| crystal | symmetry | experimental value | theory | computed band gap [eV] |
|---|---|---|---|---|
| InSn7 | P-43m | - | r²SCAN | 0.00 |
| Sc2O2S | P63/mmc | - | r2SCAN+D4 | 2.37 |
| Al2GeO5 | Pnnm | - | HSE | 5.70 |
| monoclinic Al2 S5 Zn2 | P2_1, no. 4 | - | G0W0 with spin-orbit coupling | 4.82 |
| orthorhombic ordered In0.5Ga0.5N | Pna2_1, no. 33 | In0.5Ga0.5N (alloy, wurtzite, P63mc): band gap = 1.75 eV (film, 295 K, optical absorption) | HSE | 1.76 |
| β-tantalum oxynitride | P2_1/c, no. 14 | band gap = 2.5 eV (approximate value) | HSE | 3.17 |
| monoclinic La2 O5 Sr2 | C2/c, no. 15 | - | HSE | 4.51 |
| monoclinic La1 S3 Sb1 | P2_1/c, no. 14 | - | DD-RSH-CAM with spin-orbit coupling | 2.70 |
| orthorhombic Ag1 Cu2 P1 S4 | Pmn2_1, no. 31 | - | DD-r2SCANH with spin-orbit coupling | 2.46 |
| BiTa3O9 | P21/m | - | r²SCAN | 3.42 |
| triclinic Mo2 N7 Sr5 | P-1, no. 2 | - | r2SCAN+rVV10 | 1.41 |
| orthorhombic Mg6 Ni1 | Cmcm, no. 63 | - | r²SCAN | 0.00 |